When HfTi2NiSi4 (hafnium titanium nickel silicide) (No. 6) (under biaxial strain of -1% in the (010) plane) is calculated with PET-OMat-S (machine-learned potential), the V/N is 14.6 Å3/atom. When ordered Zn0.8Cd0.2S (No. 119) is calculated with PBEsol, the V/N is 20.3 Å3/atom. When Ge2PbC3 (No. 156) (-0.75% [0001] uniaxial strain) is calculated with r2SCAN, the V/N is 14.3 Å3/atom. We ran PET-OMat-S+D3(BJ) (machine-learned potential) on BaSrHf2O6 (barium strontium hafnium oxide) (No. 225) and found that its V/N is 14.3 Å3/atom. When ZrMoCN (No. 156) is calculated with PBEsol, the V/N is 11.3 Å3/atom. When La2ZrN2S2 (No. 187) is calculated with r2SCAN, the V/N is 20.6 Å3/atom. When unstrained VC (Fm-3m) is measured, the volume is 9.14 Å³/atom (diffraction). When rock-salt VC (No. 225) (under biaxial strain of -1% in the (001) plane) is calculated with GFN1-xTB (tight binding), the V/N is 8.7 Å3/atom. In the lab, Ni2CuSn (Fm-3m) at ambient pressure shows a volume of 13.05 Å³/atom (diffraction). We ran PBEsol on intermetallic Ni2CuSn (No. 216) (at 1.5 GPa) and found that its V/N is 12.8 Å3/atom.